{"compound": "BiCuSeO", "space_group": "P4/nmm, No. 129", "system": "-1.5% biaxial strain parallel to (001)", "expt.": "unstrained BiCuSeO (tetragonal ZrCuSiAs type, P4/nmm): band gap = 0.8 eV (powder, 300 K, UV-Vis diffuse reflectance)", "method": "DFT-HSE06", "calculated band gap [eV]": 1.38}
{"compound": "Al2PSb", "space_group": "R-3m, No. 166", "method": "DFT-r2SCAN", "calculated band gap [eV]": 0.00}
{"compound": "HfNb5", "space_group": "Cmmm", "system": "at 7.5 GPa", "method": "DFT-HSE06", "calculated band gap [eV]": 0.00}
{"compound": "Pb2Be4S3Se3", "space_group": "P3m1, No. 156", "system": "at the lattice parameters of Hg2Be4S3Se3", "method": "DFT-HSE06", "calculated band gap [eV]": 0.53}
{"compound": "MnAg3S4", "space_group": "I-42m, No. 121", "method": "DFT-r2SCAN", "calculated band gap [eV]": 0.00}
{"compound": "LiGa3As2Te2", "space_group": "P-4m2, No. 115", "method": "DFT-r2SCAN", "calculated band gap [eV]": 1.00}
{"compound": "Ga5AlSb6", "space_group": "P31m", "method": "AM05", "calculated band gap [eV]": 0.16}
{"compound": "CaZrCu2", "space_group": "P4/mmm, No. 123", "method": "HSEsol", "calculated band gap [eV]": 0.00}
{"compound": "AuInI4", "space_group": "I-4", "system": "on the lattice of AgInI4", "method": "SCAN+rVV10", "calculated band gap [eV]": 1.67}
{"compound": "MgZnO2", "space_group": "Pmmn, No. 59", "system": "(100)-plane biaxial strain: +1.5%, cell clamped out of plane", "expt.": "MgZnO2 (alloy, P63mc): band gap = 4.5 eV (film)", "method": "B1WC", "calculated band gap [eV]": 3.73}
{"compound": "TaNi2As2", "space_group": "P-3m1, No. 164", "method": "vdW-DF-cx", "calculated band gap [eV]": 0.00}
{"compound": "LaCuSi", "space_group": "P63/mmc", "system": "-1.5% uniaxial strain along [11-20]", "method": "DFT-PBEsol", "calculated band gap [eV]": 0.00}
{"compound": "Au4CuGaAs", "space_group": "P4/mmm, No. 123", "method": "HISS+SOC", "remark": "doubtful: it relaxed to a cell whose proportions differ from the given one's by over 8%", "calculated band gap [eV]": 0.00}
{"compound": "VAl2F4", "space_group": "I4/mmm, No. 139", "system": "at the lattice parameters of VTl2F4", "method": "DFT-r2SCAN", "calculated band gap [eV]": 0.00}
{"compound": "InGa6P7", "space_group": "R3m, No. 160", "method": "AM05", "calculated band gap [eV]": 1.17}
{"compound": "ScNb2Si", "space_group": "P4/mmm, No. 123", "system": "at the lattice parameters of ScNb2Al", "method": "HISS", "calculated band gap [eV]": 0.00}